DFT results

Compound & Symmetry & Case & Theory & Remark & Result & lab value \\
\hline
Rh2As & Fm-3m & neutral Rh interstitial, 24-atom cell & optB88-vdW & - & density of states within about 0.4 eV of the Fermi level 0.410 states/eV per atom & - \\
ordered NbAs$_{0.5}$P$_{0.5}$(010) surface & Pc & film thickness 14.5 Å & DFT-PBE & - & surface energy 1.9 J/m2 & - \\
ordered Sc$_{0.5}$Al$_{0.5}$N(11$\bar{2}$0) surface & R$\bar{3}$m & film thickness 9.2 Å & DFT (LDA) & - & ionization potential 4.1 eV & - \\
In$_4$Al$_2$P$_3$As$_3$ & Cm & - & PET-OMat-S (machine-learned potential) & - & bulk modulus 59 GPa & - \\
CaCN2 & R-3m & neutral N-on-C antisite, 32-atom cell & DFT-PBE & - & net spin moment of the cell 1 μB; largest spin moment on one atom 0.203 μB & - \\
TaNbTiVO$_8$ & Cm & - & DFT-PBEsol & - & magnetic moment 0.2 μB/atom & - \\
ordered Sn$_{1.5}$Si$_{1.5}$Ge$_2$C & Pmm2 & - & DFT-PBEsol & - & density of states within about 0.4 eV of the Fermi level 0.155 states/eV per atom & - \\
Ir2Pd & I4/mmm & under -0.8% of biaxial strain in the (001) plane & DFT-PBEsol & doubtful: the average over energy may be far from the value at the Fermi level itself, and can even change the other way & density of states within about 0.4 eV of the Fermi level 1.179 states/eV per atom & - \\
In5GaAs2P4 & P1 & - & AM05 & doubtful: it includes the strain energy of another functional's geometry & energy of mixing from Ga3AsP2 and In3AsP2 in the Cc structure 8.983 meV/atom & - \\
ScInGa$_2$O$_6$ & Cm & - & DFT-PBEsol & doubtful & hole mass (harmonic mean over directions) 1.200 m_e & - \\
ordered In$_{0.5}$Ga$_{0.5}$Se & P3m1 & - & DFT-HSE06 & - & calculated band gap 1.2 eV & - \\
Na2Te & Pnma & (010) surface, 9.6 Å film & DFT-PBE & - & mean distance to the nearest neighbour 3.048 Å; distance between the film's outermost nuclei 7.683 Å; shortest distance between two atoms 3.004 Å & - \\
BSb & F-43m & - & DFT-PBE & - & calculated band gap 0.8 eV & - \\
bcc Fe(111) surface & Im$\bar{3}$m & film thickness 5.6 Å & DFT-PBEsol & - & largest spin moment on one atom 2.824 μB & - \\
In6P3SbAs2 & P31m & O substituting for P, 1 in 9 & r²SCAN0 & - & calculated widest gap near the Fermi level 1.018 eV; calculated gap between filled and empty levels 0.571 eV; largest spin moment on one atom 0.060 μB & - \\
Na2WO4 & Fd-3m & - & PET-OMat-S (machine-learned potential) & - & volume 14 Å³/atom & volume 13.59 Å³/atom (298 K, diffraction) \\
SnSi$_3$CGe$_3$ & R3m & $\mathrm{Si_{C}}^{×}$ center, relative to the pure elements, supercell of 32 atoms & optB88-vdW & doubtful: it includes the strain energy of another functional's geometry & formation energy -0.7 eV & - \\
NaCrSe$_2$ & R$\bar{3}$m & vanadium on the chromium site, on 1 of 7 sublattice sites & DFT-PBE & - & lattice constant a 3.778 Å; lattice constant c 20.52 Å; mean distance from the doped site to its 6 nearest neighbours 2.594 Å; change in volume per atom 0.183 % & - \\
ordered Zr$_{0.5}$Ti$_{0.5}$N & C2/m & $\mathrm{V_{Ti}}^{×}$ center (site 1 of 2), 24-atom supercell & DFT-PBEsol & - & mean outward shift of the defect site's first shell of neighbours 0.130 Å; largest shift of a host atom 0.138 Å & - \\
InGaAlAs3 & P3m1 & (11-20) surface, 8.3 Å film & DFT-HSE06 & - & electron affinity 3.7 eV & - \\
HfTa$_2$Nb$_2$C$_5$ & Cm & $\mathrm{V_{Nb}}^{×}$ center (site 2 of 2), 30-atom supercell & DFT-r2SCAN & - & density of states within about 0.4 eV of the Fermi level 0.251 states/eV per atom & - \\
ordered Hf$_{0.5}$Ti$_{0.5}$Si & - & thin (100)-oriented layer, ~7 Å thick, indexed on the ordered crystal's axes, outermost Ti replaced by Nb & DFT-PBE & - & density of states within about 0.2 eV of the Fermi level 0.668 states/eV per atom & - \\
scheelite HfGeO$_4$(001) surface & - & film thickness 10.4 Å & HSE06@PBE & - & ionization potential 8.9 eV & - \\
Ca2NCl & R-3m & (11-20) surface, 9.0 Å film & r²SCAN+D3(BJ)-ATM & - & electron affinity 1.5 eV & - \\